Computed values

Calculations on NaAgO in I4/mmm (started as I-4m2) with PBE0@PBE yield a calculated minimum direct band gap of 3.312 eV.
With HSE06, we obtain for LiNbO3 in #38 a calculated minimum direct band gap of 4.760 eV. In the lab, LiNbO3 (R3c) shows a smallest direct gap of 3.8 eV (single crystal, optical absorption).
Calculations on wurtzite InP in P63mc (+3.6% uniaxial strain along [0001], other dimensions held) with GW (G₀W₀@LDA) yield a calculated minimum direct band gap of 0.912 eV. Experiment gives InP (P63mc) a band gap of 1.42 eV (nanostructure, 300 K, photoluminescence).
With SCAN, we obtain for AlAsInSb in #25 ((001) biaxial strain, ε = +2.4%) a calculated minimum direct band gap of 0.225 eV.